{"compound": "MgAgCaSr", "space_group": "No. 2", "system": "2 + 2 superlattice", "method": "PBEsol", "enthalpy of formation [eV atom⁻¹]": -0.1}
{"compound": "VHfS₄", "space_group": "No. 164", "method": "rVV10+SOC", "net magnetic moment μ [μB/atom]": 0.2}
{"compound": "L12 MnNi3", "space_group": "Pm-3m", "method": "PBEsol", "volume [A^3/atom]": 11, "observed": "volume 11.60 Å³/atom (diffraction)"}
{"compound": "PbSn₂GaIr₄", "space_group": "No. 187", "system": "1 + 1 superlattice", "method": "MS2", "remark": "doubtful: it includes the strain energy of another functional's geometry", "enthalpy of formation [eV atom⁻¹]": -0.1}